Calculations on the (100) surface of Sc4CNO2 (I4/mmm) (9.0 Å film) with r²SCAN yield a work function φ of 2.32 eV. Calculations on Mn_Ti in tetragonal TiTaWRu (P4mm) (site fraction 1/8) with r²SCAN+rVV10 yield a density of states within about 0.4 eV of the Fermi energy of 0.573 states/eV per atom, a spin polarization around the Fermi energy of 8.83 %, a total magnetization of the cell of 2.406 μ_B and a highest spin moment of any atom of 3.185 μ_B. With PBEsol, we obtain for the (110) surface plane of orthorhombic CaBiO2I (Cmcm) (d_slab = 5.2 Å) a specific surface energy of 0.62 J m-2. Calculations on the (010) surface plane of orthorhombic BeHgZnTe3 (Imm2) (d_slab = 4.3 Å) with MS1 (remark: doubtful: it includes the strain energy of another functional's geometry) yield a specific surface energy of 0.18 J m-2. With HSE06, we obtain for the (110) surface of GaAl2P3 (C2221) (15.5 Å film) a calculated lowest direct bandgap of 1.797 eV. With r²SCAN, we obtain for the (100) surface plane of orthorhombic ScAgSe2 (P212121) (d_slab = 9.9 Å) a CBM depth below vacuum of 4.29 eV. Calculations on Ti_Sr in orthorhombic SrHfO3 (Pnma) (site fraction 1/8) with evGW0@r²SCAN yield a calculated maximum bandgap in the neighbourhood of the Fermi energy of 3.213 eV and a calculated occupied-unoccupied gap of 2.572 eV. As measured, SrHfO3 (Pnma) has a band gap of 6.1 eV (film, spectroscopic ellipsometry). Calculations on Pd_Rh in cubic LiRhGa2 (Fm-3m) (site fraction 1/8) with PBEsol yield a substitution energy E_sub of 0.04 eV. With HSE06, we obtain for the (101) surface plane of tetragonal Pt3Ga (I4/mcm) (d_slab = 6.7 Å) (remark: doubtful: it includes the strain energy of another functional's geometry) a specific surface energy of 1.66 J m-2. With PBEsol+D3, we obtain for Na_Sr in orthorhombic SrLaAuSTe2 (Cmcm) (site fraction 1/6) (remark: doubtful: it includes the strain energy of another functional's geometry) a substitution energy E_sub of 3.27 eV. With r²SCAN, we obtain for the (100) surface plane of tetragonal Ni3GeSe4 (I-42m) (d_slab = 13.4 Å) a specific surface energy of 0.65 J m-2. Calculations on tetragonal Cd2Hg2ZnS5 (I-4m2) with r²SCAN-L yield an electron effective mass m* of 0.10 m0. With r²SCAN+rVV10, we obtain for Cd_Mn in cubic TiMoMn4 (F-43m) (site fraction 1/16) a substitution energy E_sub of 2.06 eV. Calculations on the (110) surface plane of orthorhombic TiPdSi (Pnma) (d_slab = 8.0 Å) with PET-OMAD-S (machine-learned potential) yield a specific surface energy of 2.26 J m-2. Calculations on In_Ge in tetragonal Sr2Cu3Ga4Ge (P-4m2) (site fraction 1/4) with WC yield a density of states within about 0.4 eV of the Fermi energy of 0.393 states/eV per atom. Calculations on V_S× in rhombohedral BaMgS2O8 (R-3) (48 atoms per supercell) with PBEsol yield a total magnetization of the cell of 6 μ_B and a highest spin moment of any atom of 1.386 μ_B.